Calculated properties

Hf2TiIrO8 (Cmm2); HISS; largest spin moment on one atom: 0.633 μB
HfZrTi2Al3 (Amm2); HSE06 hybrid DFT (remark: doubtful: it includes the strain energy of another functional's geometry); energy of mixing from Hf2Ti2Al3 and Zr2Ti2Al3 in the P6/mmm structure: 0.351 meV/atom
CrPd5P (P4/mmm), C substituting for P, 1 in 4; WC; density of states within about 0.4 eV of the Fermi level: 0.689 states/eV per atom; spin polarisation near the Fermi level: 68.89 %; net spin moment of the cell: 13.28 μB; largest spin moment on one atom: 3.324 μB
Hf3Si2 (P4/mbm), Al substituting for Si, 1 in 12; r2SCAN meta-GGA; lattice constant a: 7.043 Å; lattice constant c: 3.638 Å; mean distance from the doped site to its 9 nearest neighbours: 2.774 Å; change in volume per atom: 0.596 %
InGaSe3 (Cmc21), freestanding sheet, 1 monolayer; HSE06+D3(BJ); calculated band gap: 2.19 eV
NbCr4Ga (F-43m), point defect Sn_Ga, 1/4 substitution; r2SCAN+rVV10; substitution energy: 0.20 eV
BiSb5S2Te7 (P1); rVV10; lattice constant a: 4.312 Å; lattice constant b: 10.41 Å; lattice constant c: 11.41 Å
ScRh2Si2 (I4/mmm), point defect Ni_Rh, 1/10 substitution; MACE-MPA-0 (machine-learned potential); substitution energy: 0.74 eV
europium dihydride (Pnma); PBEsol+U+SOC; net moment: 2.32 μB per atom
ZnBi2F12 (P-1), sheet, 1 layer; BEEF-vdW (remark: doubtful: it includes the strain energy of another functional's geometry); energy of formation: -1.97 eV per atom
NiCuAl2 (P4/mmm), (110) surface, 6.1 Å film; DFT (PBEsol); density of states within about 0.2 eV of the Fermi level: 0.437 states/eV per atom
Zr5Al3 (Fmmm); rMS-RPBEl (remark: doubtful: it includes the strain energy of another functional's geometry); energy of formation: -0.32 eV per atom [measured: Zr5Al3 (I4/mcm): formation enthalpy -384 kJ/mol, or -0.4975 eV/atom (Knudsen effusion)]
V2Sn(101) (I4/mmm), 15.2 Å thick; DFT-LDA (remark: doubtful: it includes the strain energy of another functional's geometry); surface energy: 2.21 J/m²
Mg2La3In (C2/m), point defect Cd_In, 1/4 substitution; r2SCAN meta-GGA; density of states within about 0.4 eV of the Fermi level: 0.942 states/eV per atom
AuAg4In, (100) film, about 13 Å thick (on the ordered crystal's own axes), with Cu for the outermost Ag; HSE06 hybrid DFT; work function: 4.53 eV
La2CoRh3Pt6 (C2/m); r2SCAN meta-GGA (remark: not the ground state); Poisson's ratio (Hill average): 0.336; longitudinal speed of sound in a polycrystal: 4.338 km/s; transverse speed of sound in a polycrystal: 2.156 km/s; elastic Debye temperature: 275.1 K